Computed values

monoclinic zinc diarsenide by r2SCAN0 => average volume per atom 23.1 Å^3/atom; vs measured: volume 23.29 Å³/atom (diffraction)
BaAg2SnS4 in I222 by PBEsol => unit-cell edge length a 6.766 angstrom, cell parameter along the b axis 7.092 angstrom, cell length c 8.082 angstrom; vs measured: a = 6.885, b = 7.122, c = 8.136 Å (single crystal, single-crystal X-ray diffraction, on the paper's own axes)
ZrSeS in P3m1, no. 156 by MS2 => E_f -1.56 eV per atom
RuO2 in Pa-3 by r2SCANh => G (polycrystalline average) 160 GPa, Young's modulus of a randomly oriented polycrystal 408 GPa, isotropic Poisson's ratio 0.272, elastic constant C11 468 GPa, elastic constant C12 213 GPa, elastic constant C13 213 GPa
Pr3Ga3Ge2O10S3 in P-62c by RPBE => E_f -1.96 eV per atom
1T-titanium(IV) telluride in P-3m1, no. 164 by HSE06+D3 => E_f -0.82 eV per atom; vs measured: formation enthalpy -50.9 kcal/mol
WCl4 (tungsten(IV) chloride) in C2/m, no. 12 by r2SCAN-L => average volume per atom 24.5 Å^3/atom
orthorhombic lanthanum rhodium oxide, on the r2SCAN structure by QSGW => calculated lowest direct bandgap 2.54 eV; vs measured: band gap 1.6 eV (perovskite, approximate value)
Gd5Si3 in P6_3/mcm, no. 193 by PET-OMat (a learned potential that was trained on PBE), at its own relaxed structure and not DFT's => E_f -0.67 eV per atom
strontianite (strontium carbonate) by r2SCAN0, Reuss's bound, as under hydrostatic pressure => bulk modulus B 64 GPa; vs measured: bulk modulus 59 GPa (strontianite (aragonite type), single crystal, 298 K, adiabatic, aggregate from single-crystal stiffnesses, Brillouin spectroscopy)
Tl2CeP2S7 in P2_1/c, no. 14 by LDA => E_f -0.72 eV per atom
NaCl-type rubidium iodide by rev-vdW-DF2 => average volume per atom 49.0 Å^3/atom; vs measured: volume 49.21 Å³/atom (diffraction)